Simulation summary

Experiment gives GaS (3-layer polytype, R-3m) a band gap of 2.55 eV (film, room-temperature photoluminescence). We ran r2SCAN+rVV10 on a two-dimensional crystal of gallium monosulfide [R$\bar{3}$m, #166] (thickness of 2 layers) and found that its theoretical direct band gap is 2.620 eV.